Q: What does PBE0 give for perovskite cadmium titanate (Pnma, #62)?
A: The theoretical E_gap is 4.4 eV.
When it is measured, the band gap is 2.8 eV (powder, diffuse reflectance).

Task: estimate the LDA result for SnZnTe2 (P-6m2, #187).
Answer: theoretical E_gap 0.0 eV